Computed values

formula; symmetry; case; functional; volume [Å³/atom]; experimental value
CaSn2Bi; P4/mmm; -; GGA-PBEsol; 27; -
alpha-CuGaO2; -; -0.8% strain applied along the [0001] axis; r²SCAN; 11; unstrained CuGaO2 (R-3m): volume = 11.32 Å³/atom (diffraction)